First-principles data

GGA-PBEsol run on rock-salt VC [Fm-3m] finished: elastic modulus C44 = 195.9 GPa
SevenNet-0 (machine-learned potential) run on Hf2N2O [I4/mmm] finished: heat of formation = -2.22 eV/atom
GGA-PBE run on Ga5AlAs6 [R3] finished: average electron effective mass = 0.03 m₀
PET-OMat-S (machine-learned potential) run on BiOBr, freestanding sheet finished: mean 2D Young's modulus = 82.05 N/m
GGA-PBEsol run on Cs2AgSbBr6 double perovskite [Fm-3m] (remark: without LO-TO splitting) finished: top zone-centre optical mode = 173 cm^-1
GGA-PBE run on zinc-blende GaN [F-43m] finished: total energy per atom referenced to the wurtzite (B4) structure = 5.19 meV atom⁻¹
GGA-PBE run on wurtzite AlSb [P63mc], -2% biaxial strain in the (10-10) plane finished: theoretical lowest direct band-gap energy E_dir = 0.744 eV [observed: unstrained AlSb (zincblende, F-43m): smallest direct gap = 2.22 eV (298 K, electroreflectance)]
DFT-LDA run on SiCO4 [C2] (remark: doubtful) finished: harmonic average of the effective mass of holes over crystal directions = 5.577 m₀
DFT-LDA run on Ga2InAl2N5 [R3m] finished: volume = 9.4 A^3/atom
PBE+U run on SrCr2BiO6 [R3] finished: length of lattice vector a = 5.564 Å, unit-cell edge length c = 13.77 Å
r²SCAN run on delafossite CuTaN2, under uniaxial strain of -3% in the [1-100] direction, other dimensions fixed finished: harmonic average of the effective mass of holes over crystal directions = 0.340 m₀, elastic strain energy = 14.61 meV atom⁻¹, σ_uniaxial (tensile > 0) = -12.46 GPa
r²SCAN run on B1 NaF finished: theoretical lowest direct band-gap energy E_dir = 6.963 eV [observed: band gap = 11.6 eV (NaCl structure)]
PET-OMat-S (machine-learned potential) run on CoRu [Cmme] finished: heat of formation = 0.39 eV/atom
MACE-MPA-0 (machine-learned potential) run on γ-MoC [P-6m2], +0.5% uniaxial strain along [0001] finished: volume = 10.3 A^3/atom
PET-MAD-S 1.6 (machine-learned potential) run on KAgSiF6 [F-43m] finished: heat of formation = -2.91 eV/atom
PET-OMat-S (machine-learned potential) run on AgAu2Sn [Pmm2], under uniaxial strain of +3.6% in the [010] direction, other dimensions fixed finished: elastic strain energy = 8.097 meV atom⁻¹, σ_uniaxial (tensile > 0) = 3.059 GPa
HSE06@PBE run on BaAl2ZrO6 [R32], at a pressure of 3 GPa finished: theoretical lowest direct band-gap energy E_dir = 5.083 eV
HSE run on luzonite-type In3GaAs4 [P-43m] finished: theoretical lowest direct band-gap energy E_dir = 0.800 eV [observed: In0.75Ga0.25As (alloy, F-43m): band gap = 0.57 eV (12 K, band-to-band photoluminescence peak)]
GGA-PBEsol run on Pt2Si [P-62m] finished: length of lattice vector a = 6.491 Å, unit-cell edge length c = 3.544 Å, volumetric mass density = 16.11 g/cm³, nearest-neighbor distance averaged over all atoms = 2.420 Å, d_min(Pt–first shell) = 2.371 Å, maximum first-shell bond length around platinum = 2.840 Å [observed: a = 6.44, c = 3.573 Å (Fe2P type), density = 16.271 g/cm³ (β, Fe2P type, X-ray density)]
PBE+D3(BJ) run on HfZr3S2Se6 [Pm], -3% uniaxial strain along [010] finished: theoretical bandgap = 0.00 eV
GGA-PBE run on FeNiSi2 [P21], biaxially strained by -1.5% in the (001) plane finished: maximum first-shell bond length around iron = 2.818 Å, strain component in the direction normal to (001) = 1.289 %
GGA-PBEsol run on La2YLuO6 [P3m1], biaxially strained by -2.25% in the (0001) plane (remark: doubtful) finished: harmonic average of the effective mass of holes over crystal directions = 1.099 m₀
PBEsol+D3 run on PbSiCl6 [P312], under +1.5% shear between [11-20] and [0001] finished: elastic strain energy = 0.024 meV atom⁻¹, tangential stress = 0.019 GPa
EAM (force field) run on Ni3Al [Fm-3m], at a pressure of 3 GPa finished: lowest zone-center optical phonon frequency (negative if imaginary) = 232.8 cm^-1
PBE+D3(BJ) run on AlB2N2P [P-6m2], at 1 GPa finished: volume = 12.5 A^3/atom
GGA-PBEsol run on O3-NaRhO2 [R-3m], +3% biaxial strain in the (0001) plane finished: static dielectric constant ε_0 = 11.2
GGA-PBE run on cubic perovskite PbSnO3 [Pm-3m] finished: theoretical lowest direct band-gap energy E_dir = 2.064 eV [observed: PbSnO3 (Fd-3m): band gap = 2.8 eV (powder, UV-vis diffuse reflectance)]
GGA-PBE run on InGaAl2P4 [P-42m], uniaxially strained by -1.2% along [001] finished: volume = 22.0 A^3/atom
GGA-PBEsol run on In2Sn [Fm-3m], on the lattice of Mg2Sn finished: lowest zone-center optical phonon frequency (negative if imaginary) = 116.1 cm^-1
PET-OMat-S (machine-learned potential) run on Sn2GeSi [R3m], biaxially strained by +2.4% in the (0001) plane finished: elastic strain energy = 11.12 meV atom⁻¹, average in-plane stress (tensile positive) = 2.412 GPa
GGA-PBE run on Al3AsSb2 [P3m1] finished: length of lattice vector a = 4.294 Å, unit-cell edge length c = 10.51 Å, volumetric mass density = 3.953 g/cm³, nearest-neighbor distance averaged over all atoms = 2.589 Å, d_min(Sb–first shell) = 2.656 Å, maximum first-shell bond length around antimony = 2.692 Å
r²SCAN run on Al4PSb3 [Cmmm] finished: volume = 20.3 A^3/atom